Calculated properties

| compound | space group | case | expt. | functional | result |
|---|---|---|---|---|---|
| ReTc | Pmma | - | - | DFT (r2SCAN) | density 16.32 g/cm³; energy above competing phases 6 meV/atom; cohesive energy 6.90 eV/atom; states at Fermi level 0.83 per eV per atom |
| MnSbTe2I | P3m1 | - | - | r2SCAN+rVV10 | volume 31.8 Å³ per atom |
| cubic perovskite TlCaF$_{3}$ | - | - | - | hybrid DFT (HSE06) | volume 18.0 Å³ per atom |
| RbAu (rubidium auride) | Pm$\bar{3}$m, no. 221 | - | density 6.78 g/cm³ (CsCl type) | r2SCAN+rVV10 | density 7.17 g/cm³; energy above competing phases 20 meV/atom; cohesive energy 2.56 eV/atom |
| ScZrAlB$_{2}$ | P3m1, no. 156 | - | - | DFT (r2SCAN) | magnetic moment 0.00 μB per atom |
| FeSb$_{2}$ (iron diantimonide) | Pnnm, no. 58 | spin-restricted | FeSb2 (Pnnm): formation enthalpy -15.1 kJ/mol (298 K) | DFT (r2SCAN) | formation energy 0.14 eV per atom |
| K$_{2}$SnO$_{3}$ (potassium stannate) | Pnma, no. 62 | - | volume 17.66 Å³/atom (diffraction) | DFT (r2SCAN) | volume 17.4 Å³ per atom |
| Ti3Pd5 | P4/mmm | - | - | DFT (r2SCAN) | magnetic moment 0.00 μB per atom |
| La$_{2}$B$_{3}$N$_{3}$ | Imm2, no. 44 | - | - | DFT (r2SCAN) | magnetic moment 0.00 μB per atom |
| SrBr$_{2}$ (strontium bromide) | Pnma, no. 62 | - | - | r2SCAN+rVV10 | theoretical band gap 5.08 eV |
| WTeO$_{6}$ | P2$_{1}$/c, no. 14 | - | - | DFT (r2SCAN) | theoretical least direct gap 2.37 eV |
| Sm$_{2}$CoAlO$_{6}$ | R$\bar{3}$, no. 148 | - | - | r2SCAN+U | mean linear thermal expansion at 300 K in the full quasi-harmonic approximation by r2SCAN+U 8.8 10⁻⁶/K; share of the positive part of the expansion at 300 K that modes with a negative Grüneisen parameter cancel, by r2SCAN+U 0.0 % |
| MoGeSi | P4/nmm, no. 129 | - | - | DFT (r2SCAN) | volume 14.3 Å³ per atom |
| Ac$_{2}$CoFeO$_{6}$ | C2/m, no. 12 | - | - | r2SCAN+U | holes' least distance to the next band, among the states near their edge 0.00 eV; hole mass in the lightest direction 0.81 mₑ; hole mass in the heaviest direction 0.93 mₑ; holes' distance to the next band at their edge 0.01 eV |
| 1T-MoS2 | P-3m1 | - | - | DFT (PBEsol) | magnetic moment 0.00 μB per atom |
| CaPa$_{2}$N$_{4}$ | Cmcm, no. 63 | - | - | DFT (r2SCAN) | density 8.49 g/cm³; energy above competing phases 111 meV/atom; cohesive energy 6.56 eV/atom |